Q: What does bond-order (force field) give for zinc-blende GaAs [F-43m] (-4.5% biaxial strain in the (111) plane)?
A: The strain-induced change in total energy is 47.66 meV per atom and the avg. in-plane stress (+ = tension) is -7.840 GPa.

Q: What does PBE give for TiRuCN [P3m1]?
A: The density of states within about 0.2 eV of the Fermi energy is 0.359 states/eV per atom and the average electron speed at the Fermi level is 3.950 10⁵ m/s.

Task: estimate the HSE06@PBE result for hexagonal diamond Si (at 4 GPa).
Answer: calculated smallest direct gap 1.817 eV
Measurements on Si (phase not stated) at ambient pressure find a smallest direct gap of 3.4 eV (4 K).

Task: estimate the PBEsol result for w-BN [P63mc] (+0.8% biaxial strain in the (11-20) plane).
Answer: calculated smallest direct gap 8.123 eV
Measurements on BN (hexagonal layered, P63/mmc) find a smallest direct gap of 6.36 eV (film, 300 K, photocurrent excitation spectroscopy).

Task: estimate the PBEsol result for cubic BaF2 [Fm-3m] (at 8 GPa).
Answer: Voigt-Reuss-Hill Poisson ratio ν_VRH 0.380, longitudinal wave velocity of the polycrystalline aggregate 4.888 km s⁻¹, vt (polycrystal) 2.152 km s⁻¹ and θD^el 279.4 K
In the lab, BaF2 (Fm-3m) at ambient pressure shows a Poisson's ratio of 0.309 (298 K, Hill average of single-crystal elastic constants). In the lab, BaF2 (fluorite, Fm-3m) at ambient pressure shows a longitudinal speed of sound of 4.342 km/s (298 K, Hill average, pulse superposition), a transverse speed of sound of 2.28 km/s (polycrystal) and a Debye temperature of 286 K (low-temperature limit).

Task: estimate the SCAN result for ZrVC2 [R3m] (remark: doubtful: it includes the strain energy of another functional's geometry).
Answer: enthalpy of formation -0.11 eV atom⁻¹

Task: estimate the PBEsol result for Au4Al3Ga5 [P-43m].
Answer: density ρ 9.208 g/cm³, average nearest-neighbour interatomic distance 2.602 angstrom, lattice parameter along the a axis 6.033 angstrom, average distance d_avg from Ga to the 4 nearest atoms 2.618 angstrom and average distance d_avg from Al to the 4 nearest atoms 2.603 angstrom

Task: estimate the r²SCAN result for Li2ZrN2 [P-3m1] (-0.8% biaxial strain in the (0001) plane).
Answer: directional harmonic mean hole mass ⟨1/mh*⟩⁻¹ 0.525 m_0, strain-induced change in total energy 2.057 meV per atom and avg. in-plane stress (+ = tension) -3.604 GPa